Compound; Symmetry; Theory; Magnetic moment [μB per atom]; measured
sodium niobate; No. 99; r2SCAN+U; 0.00; -
Cs2PtSb2; No. 63; PBE; 0.00; -
C4OS5; P21; r2SCAN+D4; 0.00; -
BiCuSBr2; Cmcm; r2SCAN+rVV10; 0.00; -
LuFe2O4; Pm; r2SCAN+U; 0.00; LuFe2O4 (R-3m): net moment 0.414 μB/atom (a saturated moment, from the magnetisation)
Mn8Ir9Ga2; No. 99; r²SCAN; 0.00; -
Rb2LiCuS2; P-4m2; r²SCAN; 0.00; -
YBiTe3; R3m; rev-vdW-DF2; 0.00; -
CePd2Sn2; No. 129; r²SCAN; 0.00; -
Rb2NpO4; No. 139; r²SCAN; 0.00; -
Rb2PdC2; P-3m1; r2SCAN+rVV10; 0.00; -
EuAu; No. 62; r²SCAN; 3.62; -